Simulation summary

Calculations on NbWSSe₃ (P3m1, #156) (-0.8% isotropic strain within the (0001) plane) with GFN1-xTB (tight binding) (remark: doubtful: it relaxed to a cell whose proportions differ from the given one's by over 8%) yield a calculated bandgap energy of 0.00 eV. Calculations on Ti₂PtPdCu₂Al₂ (P-4m2, #115) with r2SCAN yield a calculated bandgap energy of 0.00 eV. With DD-r²SCANH, we obtain for ordered In₀.₅Ga₀.₅S₀.₂₅Se₀.₇₅ (Pm, #6) (-1% isotropic strain within the (001) plane) a calculated bandgap energy of 2.05 eV. Calculations on TiPdIn (Cmcm, #63) (keeping the HfPdIn lattice) with HISS yield a calculated bandgap energy of 0.00 eV. With HSE06, we obtain for CdIn₂GeSbAs₃ (Cm, #8) (under uniaxial strain of -1.5% in the [010] direction) a calculated bandgap energy of 0.30 eV. With mTASK, we obtain for ordered Cd₀.₂Zn₀.₈Se₀.₈Te₀.₂ (Cm, #8) a calculated bandgap energy of 2.42 eV. With PBEsol+DMFT, we obtain for Ti2MnFePt4 (Cmmm) a calculated bandgap energy of 0.00 eV. With HSE12s, we obtain for ZrPdAuSn (F-43m, #216) (keeping the ZrPdCuSn lattice) a calculated bandgap energy of 0.00 eV. With HSE06, we obtain for MgZnSSe (P-4m2) (+2% biaxial strain in the (001) plane) a calculated bandgap energy of 3.15 eV. With HSE06, we obtain for ordered NaBeAs₀.₂₅P₀.₇₅ (I4mm, #107) a calculated bandgap energy of 2.18 eV. With revTPSS, we obtain for Cs2NaFeCl6 double perovskite (Fm-3m) (+2.25% shear strain between [001] and [110]) a calculated bandgap energy of 1.05 eV. When unstrained Cs2NaFeCl6 (cubic ordered double perovskite, Fm-3m) is measured, the band gap is 2.48 eV (single crystal, 90 K, optical absorption). Calculations on ordered AlP₀.₅Sb₀.₅ (Pmc2₁, #26) (under uniaxial strain of +1.2% in the [001] direction) with r²SCAN+D3(BJ)-ATM yield a calculated bandgap energy of 1.21 eV. Calculations on PtTiCuAl₃ (Pmm2, #25) with HSE06 yield a calculated bandgap energy of 0.00 eV. With GW (G₀W₀@HSE06), we obtain for MgHg₂Zn₃S₆ (P3m1, #156) (pressure: 2 GPa) a calculated bandgap energy of 2.24 eV. With BEEF-vdW, we obtain for ordered Hf₀.₅Zr₀.₅PtS₄ (C2/m, #12) (remark: doubtful: it relaxed to a cell whose proportions differ from the given one's by over 8%) a calculated bandgap energy of 0.98 eV. Calculations on monoclinic NiWO₄ with vdW-DF2 (remark: not the ground state) yield a calculated bandgap energy of 0.77 eV. Experiment gives NiWO4 (P2/c) an optical gap of 3.0 eV (from a Tauc plot that assumes an indirect gap, at room temperature, by optical absorption, on a platelet of compacted powder).